Simulation summary

Formula; Space group; Theory; Result; experimental value
LaBaCsF₆; I4mm; hybrid DFT (HSE06); calculated least direct gap 7.48 eV; -
CuYS₂; Pnma; r²SCAN+rVV10; formation energy -1.61 eV/atom; -
Cd₇Te₆I₂; P4̄m2; r²SCAN+rVV10; "density-of-states mass of the electrons 0.13 mₑ; electron mass in the lightest direction 0.13 mₑ; electron mass in the heaviest direction 0.16 mₑ; electrons' distance to the next band at their edge 0.92 eV; density-of-states mass of the holes 1.65 mₑ; hole mass in the lightest direction 0.58 mₑ"; -
ReHfCsO₆; Imma; DFT (r2SCAN); formation energy -2.49 eV/atom; -
zinc-blende MnSe; F4̄3m; hybrid DFT (HSE06); calculated least direct gap 3.26 eV; MnSe (F-43m): band gap 3.4 eV (film)
WVNaO₆; P1̄; at 0 K, the Pockels tensor; "largest clamped Pockels coefficient r 0.00 pm/V; largest clamped n³r over the permittivity along the field 0.00 pm/V; clamped n³r in the best direction 0.0 pm/V"; -
Sr₃As₁₁P₃; P2₁; r²SCAN+rVV10; volume 25.4 Å³/atom; -
AlKS₂; I4/mcm; DFT (r2SCAN); formation energy -1.48 eV/atom; -